Computed values

Within vdW-DF-cx, orthorhombic Ir3NiSi2 in Fmmm is found to have a density of states within about 0.4 eV of the Fermi level of 0.661 states/eV per atom.
Within HSEsol, K2In2S3Te in C2 (+2% biaxial strain in the (010) plane) is found to have a computed band gap of 2.64 eV.
Within DFT-r2SCAN, Ir2AlGa in Fm-3m is found to have a computed band gap of 0.00 eV.
Within HSE12, tetragonal FeSn5 in I4/mcm is found to have a net moment of 0.48 μB per atom.
Within HSE12, orthorhombic WAu3 in Pmmn (under uniaxial strain of -0.75% in the [010] direction) is found to have a volume of 16.7 Å³ per atom.
tetragonal UNCl in P4/nmm (under uniaxial strain of +2% in the [001] direction) was studied in HISS, where its largest spin moment on one atom equals 1.590 μB.
Sr2RhCoSi2 in P-4m2 (+3.6% biaxial strain in the (001) plane) was studied in revTPSS, where its density of states within about 0.2 eV of the Fermi level equals 0.697 states/eV per atom.
Within DFT-PBEsol, alpha-Mg2V2O7 (under uniaxial strain of -2% in the [010] direction) is found to have a volume of 11.6 Å³ per atom. Measurements on unstrained Mg2V2O7 (P21/c) find a volume of 11.74 Å³/atom (diffraction).
orthorhombic TaSn2 in Fddd was studied in DFT-PBEsol, where its bulk modulus equals 115 GPa.
monoclinic BaTi2O5 in C2/m (under an applied pressure of 12 GPa) was studied in DFT-r2SCAN, where its hole mass (harmonic mean over directions) equals 2.536 m_e.
Within DFT-r2SCAN, rhombohedral MgTi3Co4 in R-3m (remark: doubtful) is found to have a volume of 13.2 Å³ per atom.
NbW5Mo in Fmm2 (-2% biaxial strain in the (010) plane) was studied in DFT-PBEsol, where its volume equals 15.5 Å³ per atom.
tetragonal RbKCdO2 in I4mm (-3% biaxial strain parallel to (001)) was studied in DFT-PBEsol, where its computed smallest direct gap equals 1.629 eV.
trigonal Ti2WPt3 in P3m1 (under an applied pressure of 6 GPa) was studied in DFT-PBEsol, where its volume equals 14.9 Å³ per atom.
trigonal Co6NiGe4 in P3m1 was studied in PBEsol+DMFT, where its computed band gap equals 0.00 eV.
Within DFT-HSE06, hexagonal Sc3CoGa3Ge2 in P-62m (under uniaxial strain of -1.5% in the [1-100] direction) is found to have a computed band gap of 0.00 eV.
PtAu3Pd3Al in C2/c was studied in DFT-r2SCAN, where its density of states within about 0.4 eV of the Fermi level equals 0.399 states/eV per atom, its shear modulus (Hill average) equals 43.64 GPa, its Young's modulus (Hill average) equals 121.2 GPa, its Poisson's ratio (Hill average) equals 0.388, its longitudinal speed of sound in a polycrystal equals 3.991 km/s and its transverse speed of sound in a polycrystal equals 1.706 km/s.
Within HSE06+D3(BJ), SnZrSe2Te2 in Cm (-3.6% biaxial strain in the (100) plane) is found to have a computed band gap of 0.00 eV.
Within DFT-HSE06, Ag2CaCl4 in C2/m is found to have a computed band gap of 3.80 eV.
Within PET-OMAD-S (machine-learned potential), monoclinic Ca3In2Ge4 in C2/m is found to have an energy of formation of -0.46 eV per atom.
Within GFN1-xTB (tight binding), Pb5Se5Te in C2/m is found to have a lowest optical phonon at the zone centre (negative if imaginary) of 35.12 cm⁻¹.
trigonal SnMg2S3 in P3m1 was studied in HLE17, where its hole mass (harmonic mean over directions) equals 1.722 m_e.
rhombohedral FePd4Si2 in R-3m was studied in DFT-PBEsol, where its energy of formation equals -0.44 eV per atom.
Within BEEF-vdW, hexagonal Na3Ba3As2Bi in P-62m (remark: without LO-TO splitting) is found to have a top optical phonon of 229 cm⁻¹.